TM run on moganite (SiO2) (space group C2/c, #15), -1.5% (100) biaxial strain finished: atomic volume = 11.7 A^3/atom; vs observed: unstrained SiO2 (C2/c): volume 12.67 Å³/atom (298 K, diffraction)
CAM-B3LYP run on AlIrZrMg (space group F-43m, #216) finished: atomic volume = 16.4 A^3/atom
GGA-PBEsol run on Sn4Ge2Si3C3 (space group P1) (remark: doubtful: it relaxed to a cell whose proportions differ from the given one's by over 8%) finished: density of states within about 0.4 eV of the Fermi energy = 0.176 states/eV per atom, isotropic shear modulus μ (Hill approximation) = 42.70 GPa, VRH Young's modulus = 109.4 GPa, highest zone-center phonon frequency of the computed cell = 581.7 1/cm, mixing energy relative to Ge2SiC and Sn2SiC in the R3m structure = 14.35 meV/atom, Hill-averaged Poisson ratio = 0.282
r²SCAN run on WCd2MgO6 (space group R3, #146), strained +1.5% in shear between [0001] and [11-20] finished: E_strain = 0.571 meV/atom, tangential stress = 1.057 GPa
r²SCAN run on NiRh2MgC (space group P4/mmm, #123) (remark: without LO-TO splitting) finished: maximum zone-center phonon frequency (no LO-TO splitting) = 531 1/cm
MN15-L run on SrLi4As2 (space group R-3m, #166) finished: harmonic mean of the directional hole effective masses = 0.436 m₀
PET-MAD-S 1.6 (machine-learned potential) run on Ga2ZrGe (space group P4/mmm, #123) (remark: doubtful: it relaxed to a cell whose proportions differ from the given one's by over 8%) finished: elastic stiffness c44 = 11.24 GPa, Hill-averaged Poisson ratio = 0.378, longitudinal wave velocity of the polycrystalline aggregate = 4.112 km/s, S-wave velocity of the polycrystalline material = 1.822 km/s, θD from elastic constants = 235.7 K
GGA-PBEsol run on Sn2HfBa3O9 (space group P-3m1, #164) finished: atomic volume = 14.1 A^3/atom
GGA-PBEsol run on LaCa (space group P4/nmm, #129) finished: ρ(300 K) = 55.5 μΩ·cm
r²SCAN run on InGa2AlAs4 (space group P3m1) finished: formation energy = -0.45 eV per atom
PBEsol0 run on K2NiF4-type SnBa2O4, strained +4.5% in shear between [001] and [100] (remark: without LO-TO splitting) finished: maximum zone-center phonon frequency (no LO-TO splitting) = 639 1/cm
SOGGA11-X run on SrBr3 (space group P-1, #2) finished: calculated Eg (direct) = 4.285 eV
BEEF-vdW run on BaPb2N2 (space group P-3m1), on the lattice of BaCd2N2 (remark: without LO-TO splitting) finished: maximum zone-center phonon frequency (no LO-TO splitting) = 407 1/cm
HSE run on ZnHfN2 (space group P3m1) finished: formation energy = -1.06 eV per atom
r²SCAN run on Li2YScS4 (space group P2/m) (remark: doubtful) finished: conduction-band effective mass = 0.57 m₀
GGA-PBEsol run on ordered Sc0.5Al0.5N (space group P3m1, #156), at a pressure of 10 GPa finished: atomic volume = 11.1 A^3/atom